Computed values

alpha-O5TiY2 by r²SCANh → V/N 13.3 A^3/atom
LiRh3B in Pm-3m by r2SCAN → heat of formation -0.14 eV atom⁻¹
NaAuTe2 in P4/mbm by HSEsol → heat of formation -0.42 eV atom⁻¹
Nb2O7Ti in Cm by r2SCAN → V/N 13.4 A^3/atom
Hf2La2N5Ta2 in R-3m by r2SCAN → volumetric mass density 11.49 g/cm^3, cohesive energy of the solid 6.79 eV atom⁻¹, D(E_F) 0.429 per eV per atom
Hf2LiMn3P3 in Amm2 by PBEsol → heat of formation -0.85 eV atom⁻¹
Mn6Na5P6 in Cmm2 by r2SCAN → V/N 19.4 A^3/atom
Sb2Te3 in Pnma by r²SCAN+D4 → V/N 32.5 A^3/atom; vs observed: Sb2Te3 (R-3m): volume 31.97 Å³/atom (302 K, diffraction)
KNaCoO3 in P21 by HSE06 → net magnetic moment μ 0.00 μB per atom
ScWB3 in Cmcm by r2SCAN → V/N 9.9 A^3/atom
Eu2Be2AsP in P-6m2 by r2SCAN → maximum on-site magnetic moment 6.88 Bohr magnetons, J_s 1.56 T, absolute DOS spin polarization at E_F 5 %, energy of the lowest non-ferromagnetic order relative to the ferromagnetic state 5 meV per magnetic atom
calciborite (B2CaO4) by DD-RSH-CAM → theoretical DD-RSH-CAM E_g(min. direct) − E_g(fundamental) 0.00 eV
Ag2Gd in I4/mmm by r2SCAN → compression modulus 79 GPa
MnPuF6 in Fm-3m by the learned potential PET-OMATPES, at its own relaxed structure and not DFT's → average atomic volume at the MLIP-relaxed geometry 18.94 A^3/atom, formation energy (MLIP relaxation, no DFT) -3.520 eV atom⁻¹, energy above the hull after geometry optimization with a machine-learning force field alone 21 meV atom⁻¹
AuIn3Sb2Te2 in P-4m2 by r²SCAN+rVV10 → modulus of elasticity in shear 18 GPa, Young's modulus 48 GPa
CsThBrCl3F in Pnma by r²SCAN+rVV10 → net magnetic moment μ 0.00 μB per atom